{"formula": "Cu2CdSnO4", "sg": "#164", "case": "uniaxially strained by -2% along [1-100]", "xc": "DFT (PBEsol)", "strain averaged over the two transverse directions [%]": 0.561}
{"formula": "CsPbBr2I", "sg": "#38", "xc": "PBE+D3", "average electron effective mass [m₀]": 0.16}
{"formula": "In3P2As", "sg": "Cm", "case": "Cm order with 39% unlike pairs", "xc": "DFT (PBEsol)", "mean atomic volume [Å³/atom]": 26.2}
{"formula": "ScAlO3", "sg": "#15", "case": "pressurized to 8 GPa", "xc": "DFT (PBE)", "hole eff. mass (directional harmonic avg.) [m₀]": 0.931}
{"formula": "CoNi", "sg": "#221", "xc": "PET-OMat-S (machine-learned potential)", "relative energy vs. the P4/nmm polymorph [meV/atom]": 150.4}
{"formula": "Ga5As2Sb3", "sg": "#160", "case": "uniaxially strained by +1.5% along [0001]", "xc": "DFT (PBE)", "strain averaged over the two transverse directions [%]": -0.263}
{"formula": "NiAs-type AlP", "sg": "#194", "case": "+1% (0001) biaxial strain, out-of-plane dimension fixed", "xc": "r2SCAN meta-GGA", "lowest optical-branch frequency at the BZ center (negative for an imaginary mode) [cm⁻¹]": 168.7}
{"formula": "rock-salt LaBi", "xc": "r²SCAN+D4", "bulk modulus B_0 [GPa]": 52, "measured": "bulk modulus 52 GPa (rock salt (B1), powder, high-pressure synchrotron XRD)"}
{"formula": "Ga4S3Te3", "sg": "C2/m", "xc": "r²SCAN+rVV10", "formation enthalpy [eV/atom]": -0.40}
{"formula": "Cu2GaInO4", "sg": "P-3m1", "xc": "DFT (PBEsol)", "remark": "doubtful", "hole eff. mass (directional harmonic avg.) [m₀]": 2.928}
{"formula": "BaSrHfSnO6", "sg": "F-43m", "xc": "DFT (PBEsol)", "average electron effective mass [m₀]": 0.35}
{"formula": "GaScSi2O7", "sg": "#5", "xc": "r2SCAN meta-GGA", "mean atomic volume [Å³/atom]": 10.8}